Al2HgS4 (Fd-3m, no. 227)
functional: PBEsol
mean atomic volume: 19.4 Å³/atom
expt.: Al2HgS4 (I-4): volume 22.07 Å³/atom (diffraction)

ordered MoGe0.5Si1.5 (Aem2, no. 39)
functional: r2SCAN
mean atomic volume: 13.8 Å³/atom

Pt3CoSi4 (P21/m), +1% biaxial strain in the (010) plane
functional: PET-OMAD-S (machine-learned potential)
mean atomic volume: 14.1 Å³/atom

LiNaNb2O6 (R3, no. 146)
functional: WC
mean atomic volume: 11.4 Å³/atom